Experiment gives bulk BN (cubic, F-43m) a band gap of 6.4 eV. We ran HSE06@PBE on the (110) BN surface [No. 216] (14.0 Å film) and found that its calculated E_gap is 4.0 eV.
In experiments on WS2 (P63/mmc), the smallest direct gap is 1.97 eV (spectroscopic ellipsometry). When 2H-WS2 [No. 194] is calculated with GLLB-SC, the calculated lowest direct band-gap energy E_dir is 2.161 eV.
We ran vdW-DF-cx on a neutral nitrogen interstitial defect in hcp Hf (36-atom cell) and found that its electronic density of states near the Fermi level (within about 0.4 eV) is 0.812 states/eV per atom.
When cubic NbBaO3 is calculated with MACE-MPA-0 (machine-learned potential), the Hill shear modulus is 71.47 GPa, the aggregate Young's modulus Y (VRH) is 186.0 GPa, the second-order elastic constant C11 is 287.0 GPa, the second-order elastic constant C12 is 90.88 GPa, the second-order elastic constant C44 is 57.71 GPa and the Voigt-Reuss-Hill Poisson ratio ν_VRH is 0.302.
When FeTi2Hf [No. 123] is calculated with LDA, the electronic density of states near the Fermi level (within about 0.2 eV) is 1.069 states/eV per atom, the avg. Fermi velocity v_F is 2.999 10⁵ m/s, the Hill shear modulus is 58.63 GPa, the aggregate Young's modulus Y (VRH) is 155.7 GPa, the second-order elastic constant C11 is 284.3 GPa and the second-order elastic constant C12 is 84.88 GPa.
We ran r²SCAN on MoTaN2 [No. 164] and found that its ΔH_f is -0.8 eV atom⁻¹.
We ran MACE-MPA-0 (machine-learned potential) on a neutral ruthenium vacancy in RuBiO3 [No. 161] (30-atom cell, from the pure elements) and found that its defect formation enthalpy ΔH_f is -0.9 eV.
We ran optB88-vdW on In3AlTi12N4 [No. 229] (remark: doubtful: it includes the strain energy of another functional's geometry) and found that its formation energy referenced to the Pm-3m phases of Ti3AlN and Ti3InN is 1.891 meV atom⁻¹.
We ran PBE on the (0001) surface of KMo3S3 [P63/m] (8.8 Å film) and found that its electron affinity χ is 4.2 eV.
When GaBiO3 [No. 155] is calculated with PBE, the effective mass of electrons is 0.45 m_0.
When SnO2 (Pbcn) is measured, the band gap is 3.74 eV (film, optical transmission). We ran HSE06@PBE on alpha-PbO2-type SnO2 and found that its calculated lowest direct band-gap energy E_dir is 2.609 eV.
When Sn2SiGeO8 [No. 47] is calculated with LDA (remark: doubtful: it includes the strain energy of another functional's geometry), the ΔH_f is -2.1 eV atom⁻¹.
When a two-dimensional structure of SiH [No. 164] (4 layers) is calculated with r²SCAN+rVV10, the electron affinity χ is 3.0 eV.
Measurements on bulk PbS (rocksalt, Fm-3m) find a smallest direct gap of 0.41 eV (300 K, direct). We ran HSE06 on the (10-10) PbS surface [No. 186] (3.6 Å film) and found that its calculated lowest direct band-gap energy E_dir is 1.427 eV.
When the (001) ZnSeO4 surface [No. 13] (9.6 Å film) is calculated with PBEsol (remark: doubtful: the cells may differ in a second way, such as a distortion that only some of them made, so their differences needn't come from the stated change), the calculated E_gap is 2.7 eV.
We ran revPBE on a (010) film of BaScGeSi (about 8 Å thick (on the ordered crystal's own axes), with Pb for the outermost Ge) and found that its work function is 2.1 eV.
When Ga6AsP3Sb2 [No. 1] is calculated with PET-OMat-S (machine-learned potential), the mean atomic volume is 24 Å3/atom.
We ran vdW-DF-C09 on CoAuAgGa [P4mm] (remark: doubtful: it includes the strain energy of another functional's geometry) and found that its ΔH_f is 0.0 eV atom⁻¹.
Experimentally, bulk PbSe0.5Te0.5 (alloy, Fm-3m) has a band gap of 0.3 eV (300 K, optical gap). When the (110) ordered PbSe0.5Te0.5 surface [No. 26] (12.7 Å film) is calculated with PBE, the calculated lowest direct band-gap energy E_dir is 0.702 eV.
As measured, undoped SnS2 (2H) has a band gap of 2.18 eV. We ran PBE0@PBE on a neutral sulfur vacancy in SnS2 [No. 227] (24-atom cell) and found that its calculated widest DOS gap near the Fermi level E_F is 1.782 eV and its calculated highest occupied to lowest unoccupied eigenvalue gap is 1.782 eV.
We ran PBE+D3 on a lead substitutional on gallium (site 1 of 2) in defect chalcopyrite Ga2ZnS4 (1 in 10) and found that its total spin magnetic moment of the cell is 1 μB and its highest spin moment of any atom is 0.176 μB.
When Cd6Te4SSe [No. 8] is calculated with vdW-DF, the effective mass of electrons is 0.05 m_0.
When gamma′-PdFe3N is calculated with WC, the electronic density of states near the Fermi level (within about 0.4 eV) is 0.921 states/eV per atom, the degree of spin polarisation around E_F is -60.42 % and the highest spin moment of any atom is 2.540 μB.
We ran PET-MAD-S 1.6 (machine-learned potential) on a lead substitutional on antimony (next to 8 Cu and 4 Ni) in Cu3Ni3Sb2 [No. 115] (1 in 8) and found that its substitution energy is 0.8 eV.
When TaCu3Se2S2 [No. 35] is calculated with r²SCAN (remark: doubtful: it includes the strain energy of another functional's geometry), the ΔH_f is -0.7 eV atom⁻¹.
We ran PBE on the (110) Ti2N2O surface [No. 36] (10.4 Å film) (remark: doubtful: the cells may differ in a second way, such as a distortion that only some of them made, so their differences needn't come from the stated change) and found that its γ_surf is 0.8 J m-2.
We ran LDA on a two-dimensional structure of VOCl [No. 59] (1 layer) and found that its work function is 5.3 eV.
We ran rSCAN on a sheet of NbMoSe4 [Pmma] (1 layer) and found that its work function is 5.7 eV.
When bulk Zr0.5Ti0.5O2 (alloy, Pbcn) is measured, the band gap is 3.65 eV (diffuse reflectance at room temperature). We ran PBEsol on the (100) ordered Zr0.5Ti0.5O2 surface [No. 4] (9.9 Å film) and found that its calculated lowest direct band-gap energy E_dir is 2.579 eV.
When Pd4Sb4TeSe3 [No. 146] is calculated with PBE (remark: doubtful: it includes the strain energy of another functional's geometry), the formation energy referenced to the P213 phases of PdSbSe and PdSbTe is 9.312 meV atom⁻¹.
When a hafnium substitutional on tungsten (site 1 of 2) in ordered W0.75Mo0.25Si2 [No. 10] (1 in 6) is calculated with SevenNet-l3i5 (machine-learned potential), the substitution energy is -0.1 eV.
When Al3ZrHf4 [No. 187] is calculated with PBEsol, the electronic density of states near the Fermi level (within about 0.4 eV) is 0.774 states/eV per atom and the formation energy referenced to the P-6m2 phases of HfZr and HfAl is -65.85 meV atom⁻¹.